Task: estimate the r2SCAN meta-GGA result for CsHgBr3 (Pm-3m) (on the lattice of CsCdBr3) (remark: doubtful).
Answer: average DOS within approximately ±0.2 eV of the Fermi level 0.104 states/eV per atom

Task: estimate the DFT (PBEsol) result for H-phase Ti₂AlC (+3% biaxial strain in the (0001) plane).
Answer: average DOS within approximately ±0.2 eV of the Fermi level 0.328 states/eV per atom, energy difference ΔE with respect to the unstrained lattice 25.65 meV per atom and average in-plane stress (tensile positive) 9.575 GPa

Task: estimate the r2SCAN meta-GGA result for TaAgCo₂ (P4/mmm, tetragonal) (remark: doubtful: it includes the strain energy of another functional's geometry).
Answer: formation energy per atom 0.2 eV atom⁻¹

Q: What does PW91 give for CaNi2P2 (I4/mmm) (remark: doubtful: it includes the strain energy of another functional's geometry)?
A: The formation energy per atom is -0.9 eV atom⁻¹.

In the lab, MoP (P-6m2) shows a highest zone-centre phonon of 409 cm⁻¹ (single crystal, Raman at room temperature).
Task: estimate the DFT (PBEsol) result for WC-type MoP (remark: without LO-TO splitting).
Answer: ω_max(Γ) 411 1/cm

Task: estimate the DFT-LDA result for L12-ordered CuAu₃.
Answer: average v_F 8.188 10⁵ m/s, G_Hill 39.04 GPa, isotropic Young's modulus in the Voigt–Reuss–Hill (VRH) scheme 109.7 GPa, elastic stiffness coefficient c11 224.2 GPa, elastic stiffness coefficient c12 176.3 GPa and elastic stiffness coefficient c44 54.21 GPa

Task: estimate the PET-OMat-S (machine-learned potential) result for AuPd2In (P3m1).
Answer: wavenumber of the lowest-lying optical phonon at the Brillouin zone centre (negative if imaginary) 49.33 1/cm

Measurements on CsCdCl3 (Pm-3m) at ambient pressure find a volume of 28.12 Å³/atom (diffraction).
Task: estimate the r2SCAN meta-GGA result for cubic CsCdCl₃ (Pm3̄m, cubic) (at 1.5 GPa).
Answer: mean atomic volume 28 Å³/atom

Task: estimate the PBE+D3(BJ) result for NaCl (at 2 GPa).
Answer: hole conductivity effective mass (directional harmonic mean) 1.201 m₀

Task: estimate the RPBE result for NbMo (Pm3̄m, cubic) (remark: doubtful: it includes the strain energy of another functional's geometry).
Answer: mixing enthalpy (reference states: Mo and Nb, both in space group Im3̄m) -120.2 meV per atom

Q: What does r2SCAN meta-GGA give for BaCO₃ (R3m, rhombohedral) (+4.5% uniaxial strain along [0001]) (remark: doubtful)?
A: The hole conductivity effective mass (directional harmonic mean) is 2.518 m₀.

As measured, BP (F-43m) at ambient pressure has a volume of 11.68 Å³/atom (diffraction).
Task: estimate the DFT (PBEsol) result for wurtzite BP (P6₃mc, hexagonal) (at 4 GPa).
Answer: mean atomic volume 11 Å³/atom

When ZnS (zinc blende, F-43m) is measured, the band gap is 3.7 eV.
Task: estimate the LDA (VWN) result for rock-salt ZnS (Fm-3m).
Answer: calculated bandgap 0.0 eV

Task: estimate the r2SCAN meta-GGA result for HfNbN2 (P-6m2).
Answer: wavenumber of the lowest-lying optical phonon at the Brillouin zone centre (negative if imaginary) 129.6 1/cm, 300 K lattice-scattering resistivity in the basal plane 40.76 μΩ-cm, phonon-limited electrical resistivity ρ_c at 300 K 119.8 μΩ-cm and electron-phonon coupling strength λ 0.630

Q: What does DFT (PBEsol) give for CaBe2Sb2 (P-3m1)?
A: The formation energy per atom is -0.3 eV atom⁻¹.

Experimentally, unstrained AlAs (F-43m) has a volume of 22.67 Å³/atom (diffraction).
Task: estimate the CHGNet 0.3.0 (machine-learned potential) result for AlAs (-0.75% biaxial strain in the (110) plane).
Answer: mean atomic volume 23 Å³/atom

Experimentally, unstrained Cu (Fm-3m) has a volume of 11.81 Å³/atom (diffraction).
Task: estimate the DFT (PBE) result for Cu (+0.8% biaxial strain in the (001) plane).
Answer: mean atomic volume 12 Å³/atom

Q: What does TPSS give for GaBNP (P3m1, trigonal) (+3.6% biaxial strain in the (0001) plane, other dimensions held) (remark: doubtful: the gap is so narrow that the bands may be inverted)?
A: The hole conductivity effective mass (directional harmonic mean) is 0.353 m₀.

In the lab, SnSSe (alloy, P-3m1) shows a band gap of 1.59 eV (nanostructure, diffuse reflectance).
Task: estimate the r²SCAN+D3(BJ) result for Janus SnSSe (+3% biaxial strain in the (0001) plane).
Answer: calculated bandgap 1.0 eV

Experimentally, Mg2SiO4 (Fd-3m) has a = 8.06 Å (γ (spinel)) and a density of 3.55 g/cm³ (γ spinel, 298 K, magnesium end-member).
Task: estimate the DFT (PBEsol) result for ringwoodite (Mg₂SiO₄).
Answer: length of lattice vector a 8.077 Å, ρ_calc 3.547 g cm⁻³, mean NN distance 1.785 Å, shortest Si–neighbor distance in the first coordination shell 1.673 Å and largest Si–ligand distance in the first coordination shell 1.673 Å

Measurements on Li3Sb (Fm-3m) find a volume of 17.75 Å³/atom (diffraction).
Task: estimate the r2SCAN meta-GGA result for β-Li₃Sb.
Answer: mean atomic volume 17 Å³/atom

Task: estimate the DFT-LDA result for face-centered cubic Zr (remark: doubtful: it includes the strain energy of another functional's geometry).
Answer: E − E_hcp 29.97 meV per atom

When CaMgC2O6 (R-3) is measured, the thermal conductivity is 5.5 W/(m K) (dolomite), the thermal conductivity is 4.7 W/(m K) (dolomite, single crystal, in the basal plane, 298 K) and the thermal conductivity is 4.3 W/(m K) (dolomite, single crystal, along c, 298 K).
Task: estimate the DFT (PBEsol) result for dolomite CaMgC₂O₆ (R3̄, rhombohedral).
Answer: wavenumber of the lowest-lying optical phonon at the Brillouin zone centre (negative if imaginary) 150.8 1/cm, lattice thermal conductivity at 300 K, averaged over x, y and z 6.838 W/m·K, κ_ph(300 K) perpendicular to the c axis 7.279 W/m·K, c-axis phonon thermal conductivity κ_ph at T = 300 K 5.958 W/m·K and average lattice thermal conductivity of the isotopically pure crystal at 300 K 6.881 W/m·K

Q: What does DFT-LDA give for RuWN (P4/nmm, tetragonal) (remark: doubtful: it includes the strain energy of another functional's geometry)?
A: The formation energy per atom is -0.4 eV atom⁻¹.